[r2SCAN+rVV10] Zn2PtO4 (space group #74): volumetric mass density = 8.34 g/cm3, decomposition energy (negative if stable) = 14 meV atom⁻¹, E_coh per atom = 4.21 eV atom⁻¹
[DFT-r2SCAN] Co3Ni4 (space group I4/mmm): calculated VBM–CBM gap = 0.00 eV
[DFT-r2SCAN] BaGeS3 (space group #14): magnetic moment per atom = 0.00 Bohr magnetons per atom
[perturbation theory (r2SCAN)] barium dihydride (space group #62): electronic dielectric constant supplied to AMSET = 3.9
[DFT-r2SCAN] Sc4BiS2 (space group #63), (110)-oriented surface: work function Φ = 3.49 eV
[DFT-r2SCAN] Zr2Al3 (space group #43), spin-orbit: if heavy: r2SCAN resistivity of a square wire of width 8 nm at room temperature, including any spin-orbit correction = 38.1 μΩ cm
[HSE06, on the structure from r2SCAN, of the electrons alone, at long wavelengths] Cd3Ru2O9 (space group #2): refractive index from the HSE06 hybrid functional = 2.392, birefringence at the HSE06 level = 0.324
[r2SCAN+rVV10] disodium hexatitanate (space group #12): cell volume per atom = 12.1 Å³ per atom [observed: volume 12.20 Å³/atom (diffraction)]
[r2SCAN+U] P2-sodium cobalt oxide (space group #194): formation enthalpy = -1.52 eV atom⁻¹
[r2SCAN+rVV10] Na6GaGe2 (space group #12), (010)-oriented surface (remark: perhaps lowered by a distortion): surface energy γ = 0.23 J m-2
[DFT-r2SCAN] CaMg2(AsO4)2 (space group R-3): magnetic moment per atom = 0.00 Bohr magnetons per atom
[DFT-r2SCAN] ScPtAl (space group #62), (001)-oriented surface: surface energy γ = 1.72 J m-2
[DFT-r2SCAN] orthorhombic CaZrO3 (space group Pnma): aa component of the lattice thermal conductivity tensor at room temperature (BTE with r2SCAN force constants) = 3.96 W m-1 K-1, r2SCAN lattice thermal conductivity κL in the b direction at room temperature from the phonon Boltzmann equation = 4.65 W m-1 K-1, c-axis lattice thermal conductivity at room temperature from the Boltzmann transport equation with r2SCAN = 4.43 W m-1 K-1, phonon mean free path at 50% cumulative lattice thermal conductivity at room temperature (BTE, r2SCAN) = 24.0 nm, direction-averaged phonon thermal conductivity of the isotopically pure crystal at room temperature from the Boltzmann transport equation with r2SCAN = 4.38 W m-1 K-1, four-phonon contribution to the total scattering rate of heat-carrying phonons at room temperature (BTE, r2SCAN) = 14.7 % [observed: thermal conductivity 4.6 W/(m K) (commercial dielectric ceramic grade)]
[Boltzmann equation in r2SCAN] La3BiO6 (space group C2/m), temperature: 300: average lattice thermal conductivity at room temperature from the Boltzmann transport equation with r2SCAN = 2.00 W m-1 K-1, lattice thermal conductivity along the least conductive direction at room temperature (r2SCAN) = 1.88 W m-1 K-1, κph anisotropy (most conductive over least conductive direction) at room temperature in r2SCAN = 1.13, r2SCAN average phonon linewidth-to-frequency ratio at room temperature = 4.7 %, relative coherence contribution to the lattice thermal conductivity at room temperature (BTE, r2SCAN) = 26.68 %
[r2SCAN+U] Li4Ni3Ti5O16 (space group #4): volumetric mass density = 4.04 g/cm3, decomposition energy (negative if stable) = 15 meV atom⁻¹
[r2SCAN+rVV10] AgCu2AsTe4 (space group #82): formation enthalpy = 0.00 eV atom⁻¹